Calculated properties

ZrTiO4 (P6422); DFT-PBE; volume 22.7 Å³/atom
CrFeBe4 (P-3m1); DFT-r2SCAN; net moment 0.00 μB/atom
MnO (Pm-3n); r2SCAN+U; volume 16.3 Å³/atom; vs experiment: MnO (Fm-3m): volume = 10.97 Å³/atom (diffraction)
HfIrSi (Pnma); DFT-r2SCAN; volume 15.7 Å³/atom
orthorhombic SnS (Pnma); rev-vdW-DF2; energy of formation -0.54 eV/atom; vs experiment: formation enthalpy = -100 kJ/mol (298 K)
Eu3Pd2 (R-3); DFT-r2SCAN; net moment 4.33 μB/atom
CsRbNiAs2 (Cmcm); DFT-r2SCAN; net moment 0.00 μB/atom
Ba7Co2O10 (Cmce); DFT-r2SCAN; energy of formation -2.44 eV/atom